Simulation summary

Within HSE06, Tl2GeTeO6 (R3) is found to have a calculated smallest direct band-gap energy Eg,dir of 3.92 eV and a calculated density of 6.02 g/cm^3.

monoclinic Li11Si6As5Te22 (C2, No. 5) was studied in HSE06, where its calculated smallest direct band-gap energy Eg,dir equals 1.57 eV.

Within HSE06, monoclinic TaCuLi2O4 (P2/c, No. 13) is found to have a calculated smallest direct band-gap energy Eg,dir of 3.64 eV.

Within HSE06, AlBr3 (C2/m) is found to have a calculated smallest direct band-gap energy Eg,dir of 4.89 eV.

Within HSE06, orthorhombic AuCa3Na2Sb3 (Imm2, No. 44) is found to have a calculated smallest direct band-gap energy Eg,dir of 1.71 eV, a calculated density of 4.22 g/cm^3 and a signed distance to the hull of all other phases (positive above) of 109 meV per atom.

CaCdS2 (R-3m) was studied in HSE06, where its calculated smallest direct band-gap energy Eg,dir equals 3.56 eV, its calculated density equals 4.14 g/cm^3 and its signed distance to the hull of all other phases (positive above) equals 84 meV per atom.

Within HSE06, trigonal CeCsIO6 (P312, No. 149) is found to have a calculated smallest direct band-gap energy Eg,dir of 3.70 eV.

Experiment gives PbBr2 (Pnma) a band gap of 4.1 eV (8 K, two-photon excitation spectroscopy). orthorhombic PbBr2 was studied in HSE06, where its calculated smallest direct band-gap energy Eg,dir equals 4.13 eV.

Within HSE06, rhombohedral PtLi8O6 (R-3, No. 148) is found to have a calculated smallest direct band-gap energy Eg,dir of 4.02 eV.

As measured, ZnMgO2 (alloy, P63mc) has a band gap of 4.5 eV (film). orthorhombic ZnMgO2 (Pmc21, No. 26) was studied in HSE06, where its calculated smallest direct band-gap energy Eg,dir equals 3.84 eV, its calculated density equals 4.26 g/cm^3 and its signed distance to the hull of all other phases (positive above) equals 40 meV per atom.

orthorhombic LiGe2N3 (Cmc21, No. 36) was studied in HSE06, where its calculated smallest direct band-gap energy Eg,dir equals 2.97 eV.

In experiments on Cu2PbO2 (C2/c), the band gap is 1.7 eV (powder, optical measurement). monoclinic Cu2PbO2 (C2/c, No. 15) was studied in HSE06, where its calculated smallest direct band-gap energy Eg,dir equals 1.70 eV.

trigonal AlGaS2 (P3m1, No. 156) was studied in HSE06, where its calculated smallest direct band-gap energy Eg,dir equals 2.96 eV.

Within HSE06, orthorhombic TiGeO4 (Pmn21, No. 31) is found to have a calculated smallest direct band-gap energy Eg,dir of 3.31 eV.

Within HSE06, rhombohedral AuYO2 (R-3m, No. 166) is found to have a calculated smallest direct band-gap energy Eg,dir of 3.61 eV and a calculated band gap with SOC of 3.33 eV.

Within HSE06, trigonal Tm2KPS2 (P-3m1, No. 164) (remark: 4f levels left out) is found to have a calculated smallest direct band-gap energy Eg,dir of 2.51 eV.

monoclinic HgCsSiTe3 (C2/m, No. 12) was studied in PBEsol, where its calculated smallest direct band-gap energy Eg,dir equals 0.83 eV.

When ZrCuNaSe3 (Pnma) is measured, the optical gap is 1.0 eV (at an unstated temperature, by diffuse reflectance, on a powder). Within HSE06, orthorhombic ZrCuNaSe3 (Cmcm, No. 63) is found to have a calculated smallest direct band-gap energy Eg,dir of 0.97 eV, a calculated density of 5.15 g/cm^3 and a signed distance to the hull of all other phases (positive above) of 13 meV per atom.

Within rev-vdW-DF2, ScAlSe3 (R3m) is found to have a calculated smallest direct band-gap energy Eg,dir of 1.27 eV.

Within HSE06, half-Heusler IrHfAs (F-43m, No. 216) is found to have a calculated smallest direct band-gap energy Eg,dir of 0.23 eV.

KNaS2O3 (P-3m1) was studied in HSE06, where its calculated smallest direct band-gap energy Eg,dir equals 4.69 eV and its calculated density equals 2.11 g/cm^3.

α-P4S4 (C2/c, No. 15) was studied in HSE06, where its calculated smallest direct band-gap energy Eg,dir equals 2.95 eV.

orthorhombic MgBeC2N4 (C222, No. 21) was studied in HSE06, where its calculated smallest direct band-gap energy Eg,dir equals 5.45 eV and its calculated density equals 2.02 g/cm^3.

Experiment gives In2HgTe4 (I-4) a band gap of 0.86 eV (defect chalcopyrite (uncertain), 298 K). Within HSE06, defect chalcopyrite In2HgTe4 is found to have a calculated smallest direct band-gap energy Eg,dir of 1.30 eV.